BaTeF6 (space group Fdd2), -1% uniaxial deformation along [010] by r2SCAN -> atomic volume 16 A^3/atom [lab value: unstrained BaTeF6 (Fdd2): volume 16.11 Å³/atom (diffraction)]
SnSi2O6 (space group C2), +1% uniaxial deformation along [001] by PBEsol (remark: doubtful) -> hole effective mass (harmonic mean over directions) 3.247 m_e
rock-salt BP by r2SCAN -> DOS near EF (about ±0.2 eV) 0.344 states/eV per atom, Fermi-surface average of vF 11.87 10⁵ m/s
AlZr (space group P4/mmm), -0.8% uniaxial deformation along [001] by revTPSS -> atomic volume 19 A^3/atom
PbSi3C4 (space group P3m1), -0.75% uniaxial deformation along [11-20] by GFN1-xTB (tight binding) -> atomic volume 13 A^3/atom
W3MoS4Se4 (space group Cm), +1.6% biaxial strain in the (100) plane by SevenNet-l3i5+D3(BJ) (machine-learned potential) -> total energy per atom referenced to zero strain 10.46 meV per atom, avg. in-plane stress (+ = tension) 2.929 GPa
NiPtV (space group Imm2), uniaxial ε_[100] = +2%, ε⊥ = 0 by LDA -> calculated bandgap 0.0 eV
CsLaTi2S6 (space group P-6m2) by PBEsol -> DOS near EF (about ±0.2 eV) 0.280 states/eV per atom
GeSi3O8 (space group Immm), +1.5% biaxial strain in the (010) plane by optB88-vdW -> electron effective mass m* 0.40 m_e
AgO (space group P42/mmc) by PBE -> DOS near EF (about ±0.2 eV) 0.449 states/eV per atom, Fermi-surface average of vF 3.526 10⁵ m/s
Co2SrP3 (space group P21/c) by PBE -> formation enthalpy -0.5 eV per atom
YSc2N3 (space group C2/m) by LDA -> distance from scandium to the closest atom in its first coordination shell 2.234 angstrom, longest Sc–neighbour distance in the first coordination sphere 2.288 angstrom
demicheleite-(I) (BiSI), uniaxial ε_[010] = +3%, ε⊥ = 0 by PBE+D3 -> calculated minimum direct band gap 1.631 eV [lab value: unstrained BiSI (Pnma): smallest direct gap 1.63 eV (room-temperature photoluminescence peak)]
ordered SnZr0.5Ti0.5O3 (space group Pmm2), -3% uniaxial deformation along [010] by MACE-MPA-0 (machine-learned potential) -> total energy per atom referenced to zero strain 4.094 meV per atom, σ_uniaxial (tensile > 0) -2.904 GPa
trigonal Te (space group P3121), (0001) in-plane biaxial strain of +2.4% by PET-OMAD-S+D3(BJ) (machine-learned potential) (remark: doubtful: it relaxed to a cell whose proportions differ from the given one's by over 8%; without LO-TO splitting) -> highest-frequency Γ mode without LO–TO splitting 107 1/cm [lab value: unstrained Te (P3221): highest zone-centre phonon 141 cm⁻¹ (Raman at room temperature)]
Fe3Co2 (space group C2/m), -1% biaxial strain in the (010) plane by PBE -> total magnetic moment per atom 2.3 Bohr magnetons per atom
In3AsSb2 (space group I-4m2) by PBE0 (remark: doubtful: the run may have ended in a false, metastable or unconverged electronic or spin state) -> calculated bandgap 0.3 eV
BiS2 (space group C2/m), -0.8% uniaxial deformation along [100] by MACE-MPA-0+D3(BJ) (machine-learned potential) -> total energy per atom referenced to zero strain 0.309 meV per atom, σ_uniaxial (tensile > 0) -0.534 GPa
ordered YSc0.5Ga0.5N2 (space group R3m) by SCAN (remark: doubtful: it includes the strain energy of another functional's geometry) -> formation enthalpy -1.5 eV per atom
MoGeSi (space group I4mm), -1% biaxial strain in the (001) plane by PBEsol -> ε⊥ (normal to the (001) plane) 0.460 %
B1 NbC by PBE -> cell length a 4.478 angstrom, density 7.761 g/cc, ⟨dNN⟩ 2.239 angstrom [lab value: a = 4.47 Å (face centered cubic), density 7780 kg/m³ (298 K)]
Ba2ZrTiO6 (space group Fm-3m) by GW (G0W0@PBE) -> calculated bandgap 3.8 eV [lab value: Ba2ZrTiO6 (alloy, Pm-3m): band gap 3.3 eV (diffuse reflectance)]
VMoW2S8 (space group Pmm2) by vdW-DF-cx -> atomic volume 17 A^3/atom
TiMgO3, two-dimensional crystal by PBEsol -> ⟨dNN⟩ 1.904 angstrom, distance between the outermost atomic planes 3.007 angstrom, cell length a 5.141 angstrom, average of the 3 shortest interatomic distances from the Mg site 1.914 angstrom